DFT results

Crystal & Space group & Functional & Result & experiment \\
\hline
monoclinic MnGeO$_{3}$ & - & r2SCAN & maximum atomic magnetic moment μ$_{max}$ 4.17 μ_B; saturation magnetization 0.00 T; ferromagnetic stabilization energy relative to the lowest competing magnetic order -26 meV per magnetic atom & ordered moment 4.29 μB (for Mn, 4 K, neutron powder diffraction) \\
GdSc2O4 & Cmcm & PBE & total magnetic moment per atom 0.00 μB per atom & - \\
Fe$_{2}$NbP$_{2}$ & I4/mmm & PBEsol & theoretical density 7.44 g/cm³; total density of states (TDOS) at E$_{F}$ 0.40 per eV per atom & - \\
CoO & P6$_{3}$/mmc & HSE06+D3 & V/N 9.4 Å3/atom & CoO (Fm-3m): volume 9.68 Å³/atom (diffraction) \\